Calculated properties

tetragonal CoAl₄ (I4/mmm, no. 139) by DFT-HSE06 (remark: doubtful: it includes the strain energy of another functional's geometry) -> formation energy from the elements -0.16 eV atom⁻¹ [measured: CoAl4 (γ): formation enthalpy -161 kJ/mol]
hexagonal YNi₂Al₃ (P6/mmm, no. 191), on the lattice of YPd2Al3 by DFT-r2SCAN -> density of electronic states g(E) within roughly 0.2 eV on either side of the Fermi level 0.517 states/eV per atom, largest atomic spin magnetic moment 0.000 μ_B
trigonal HfZr₂Se₃Te₃ (P3m1, no. 156) by r2SCAN+rVV10 -> density of electronic states g(E) within roughly 0.2 eV on either side of the Fermi level 0.182 states/eV per atom
rhombohedral Ga₂Al₅P₄Sb₃ (R3m, no. 160), +3% biaxial strain in the (11-20) plane by DFT-PBEsol -> atomic volume 24.9 Å³ per atom
monoclinic InGa₂AlP₃Sb (Cm, no. 8) by HISS -> harmonic average of the effective mass of holes over crystal directions 0.240 m0, highest Gamma-point phonon wavenumber of the calculated cell 406.4 cm-1, energy of mixing ΔE_mix (reference states: In₃AlP₃Sb and Ga₃AlP₃Sb, both in space group R3m) 14.80 meV atom⁻¹
monoclinic SnSe₂ (P2₁, no. 4) by DFT-PBEsol -> frequency of the lowest Γ-point optical mode (negative values denote imaginary frequencies) 27.44 cm-1
monoclinic MgZnSn₂As₄ (Pc, no. 7), on the lattice of MgZnGe2As4 by DFT-HSE06 (remark: without LO-TO splitting) -> highest optical phonon frequency at Γ 352 cm-1
tetragonal Y₃RuNi₂ (P4/mmm, no. 123) by optB88-vdW -> atomic volume 19.3 Å³ per atom
tetragonal Mg₃La (I4/mmm, no. 139) by DFT-r2SCAN -> electrical resistivity at 300 K 52.2 μΩ·cm
trigonal ZrTaSnSe₆ (P3m1, no. 156) by rVV10 -> atomic volume 25.3 Å³ per atom
tetragonal Ta₃Mo (P4/nmm, no. 129) by DFT-r2SCAN -> ab-plane electron-phonon resistivity at 300 K 14.09 μΩ·cm, phonon contribution to the c-axis resistivity at 300 K 24.54 μΩ·cm, λep 0.824, 300 K electron mean free path 4.471 nm
orthorhombic GaAlAsSb (Pmc2₁, no. 26) by TASK -> calculated direct band gap 1.027 eV
rock salt GaSb by vdW-DF-C09 -> formation energy from the elements 0.03 eV atom⁻¹ [measured: GaSb (F-43m): formation enthalpy -45.91 kJ/mol (298 K, tin solution calorimetry)]
monoclinic Mg₂CdZnS₄ (Cm, no. 8) by DFT-PBEsol -> total (electronic + ionic) dielectric constant 8.0
scheelite ZrGeO₄ by DFT-HSE06 -> frequency of the lowest Γ-point optical mode (negative values denote imaginary frequencies) 170.8 cm-1
monoclinic YTl₂BiSeS₃ (Pm, no. 6) by SevenNet-0 (machine-learned potential) -> formation energy from the elements -0.95 eV atom⁻¹
trigonal Ba₂Rh (P3̄m1, no. 164) by DFT-PBEsol (remark: without LO-TO splitting) -> highest optical phonon frequency at Γ 107 cm-1
tetragonal BaPtNiAs₂ (I4̄m2, no. 119) by r2SCAN+rVV10 -> atomic volume 21.1 Å³ per atom
rhombohedral Ti₂AlC (R3̄m, no. 166), -1.5% biaxial strain in the (11-20) plane by HISS -> density of electronic states g(E) within roughly 0.2 eV on either side of the Fermi level 0.228 states/eV per atom, average Fermi velocity 6.182 10⁵ m/s, E_strain 7.364 meV atom⁻¹, mean in-plane stress (negative in compression) -5.913 GPa
CrNi5 (Cmmm) by LDA+SOC -> total magnetic moment per atom 0.15 μ_B/atom
Ag2CuSiSSe3 (Cm) by DFT-r2SCAN (remark: without LO-TO splitting) -> highest optical phonon frequency at Γ 462 cm-1
tetragonal Ag₂ZnTiTe₄ (I4̄, no. 82) by DFT (LDA) -> atomic volume 29.2 Å³ per atom
triclinic RbCdYBr₅Cl (P1, no. 1), +2% uniaxial strain along [001] by MACE-MPA-0 (machine-learned potential) -> atomic volume 40.4 Å³ per atom
CaPb2SnTe4 (P2/m), -1.2% uniaxial strain along [001] by WC -> E_strain 0.650 meV atom⁻¹, uniaxial normal stress (compression negative) -0.526 GPa